Calculated properties

Our DFT code (r2SCAN) gives the Ag contact to GaP(110) with 3 monolayers of interfacial ZnSe an electron Schottky barrier of 1.49 eV.
r2SCAN+rVV10 predicts that LiCu₂P₂ in I4/mmm, tetragonal has an average volume per atom of 14.0 Å3/atom. In the lab, it shows a volume of 14.43 Å³/atom (diffraction).
HSE predicts that Ruddlesden–Popper NaNdTiO₄ in P4/nmm, tetragonal (remark: 4f levels left out) has a computed Eg of 4.27 eV.
r²SCAN predicts that the (210) surface of OsPtSi in Pnma has a γ_surf of 2.11 J/m^2.
VASP (PBE+U) predicts that Ca incorporated in a 10-nanometer Ga₁₉In₁₇N₃₆ film has an energy of the defect level above the VB edge of 0.4879 eV, an Eb (electron capture) of 0.359 eV and a log₁₀ of the SRH-limited carrier lifetime of -5.28 s.
VASP (PBEsol with hybrid band edges) gives a crystal of GaP grown at anion share 0.55 and a temperature of 1000 °C, with beryllium doping of 10^19.5 per cm³ a log10 of the free hole concentration p in cm⁻³ of 19.34, an acceptor depth of 0.0392 eV and a thermodynamic supersaturation of -0.0417 eV.
VASP (PBE) gives NbN metal gate on 1.4 nm of HfO₂ over a 0.8 nm SiO₂ interfacial layer (3 N introduced into the oxygen plane, 4 W into the contact plane, 4 C into the second plane) a threshold voltage Vth of 0.0743 V, a common logarithm of the gate leakage current per unit area of -1.78 A/cm², a channel sheet carrier density of 9.66 10¹²/cm² and a WF_eff of 4.28 eV.
r2SCAN+rVV10 gives TlBO₃ in R3̄c, rhombohedral a formation energy per atom of -1.75 eV atom⁻¹.
HSE06 (33% exact exchange in cubic BN) defect energies in mass action predicts that a crystal of BAs grown at anion share 1 and a temperature of 900 °C, with beryllium doping of 10^19.2 per cm³ has a log10 of the free hole concentration p in cm⁻³ of 19.20, a log10 of the solid solubility limit in atoms/cm³ of 18.97 and a thermodynamic supersaturation of 0.108 eV.
r2SCAN+rVV10 gives Sb(PO4)F2 in P4/n an EST(h⁺) of 1.05 eV and a hole polaron level above the VBM of 2.59 eV.
r²SCAN gives Sr₂Pd₆Tl in C2/m, monoclinic a crystal density of 9.17 g/cm^3, a crystal binding energy relative to isolated atoms of 3.85 eV atom⁻¹ and a DOS at the Fermi level of 0.314 per eV per atom.
r2SCAN+rVV10 gives BiOBr₂ in I4/mmm, tetragonal a crystal density of 5.81 g/cm^3 and a crystal binding energy relative to isolated atoms of 3.00 eV atom⁻¹.
the study of a defect (r2SCAN, against HSE06's band edges, with one trapped carrier's self-interaction removed) gives Ca on Y's site in Y6Ag4Hg3O14 in P63/m a defect formation energy E_f (EF at midgap, most favorable chemical potentials) of 0.25 eV.
RPBE gives the (001) surface of ErNiBC in P4/nmm (remark: on (001), nearest to C and Er) a RPBE energy barrier for CO dissociation from the molecularly adsorbed state of 1.13 eV, an activation barrier Ea for dissociating gaseous CO on the surface, calculated with the RPBE functional of 0.21 eV, a RPBE dissociative adsorption energy of CO (adjacent fragments) of 0.11 eV and a CO dissociation TS energy (RPBE) of 0.21 eV.
VASP (PBEsol) predicts that ZnTe, doped with 10^15.8 cm⁻³ Li, grown at 700 °C with anion share 0.3 (remark: in holes, at the solubility limit) has a log10 of the doping limit in cm⁻³ of 19.35.
r²SCAN predicts that CaMgSi in P4/nmm, tetragonal has a crystal density of 2.20 g/cm^3 and a crystal binding energy relative to isolated atoms of 3.30 eV atom⁻¹.